First-principles data

1. O3-type sodium thiochromite: r2SCAN heat of formation -1.3 eV/atom
2. Al2EuSe4 (Cccm, no. 66): r²SCAN+rVV10 heat of formation -1.4 eV/atom
3. Bi2CaSe4 (R-3m, no. 166): r²SCAN+rVV10 heat of formation -1.0 eV/atom
4. mercuric molybdate (C2/c, no. 15): r2SCAN heat of formation -1.6 eV/atom
5. α-HC(NH2)2SnI3 (Amm2): r2SCAN heat of formation -0.4 eV/atom
6. KCuCO3F (Pmc21, no. 26): r2SCAN heat of formation -1.7 eV/atom
7. orthorhombic perovskite lanthanum manganese oxide: r²SCAN+U heat of formation -3.0 eV/atom; vs expt.: formation enthalpy -1425 kJ/mol, or -2.954 eV/atom (298.15 K, experimental standard enthalpy)
8. defect chalcopyrite Al2HgTe4: r²SCAN+rVV10 heat of formation -0.5 eV/atom